rock-salt ZnO (Fm-3m), (001) surface, 12.8 Å film | LDA | theoretical band gap 0.83 eV; vs experimental value: bulk ZnO (P63mc): band gap 3.37 eV (powder, 10 K, photoluminescence)
tetragonal Ga₂AlPAs₂ (100) (#119), 5.9 Å film | HSE06@PBE | theoretical band gap 0.85 eV
monoclinic ordered In₀.₂₅Ga₀.₅Al₀.₂₅P (#8) | PBE | volume 22.1 Å³/atom
BaSrTiSnO6 (I-4) | r2SCAN0 | theoretical band gap 5.40 eV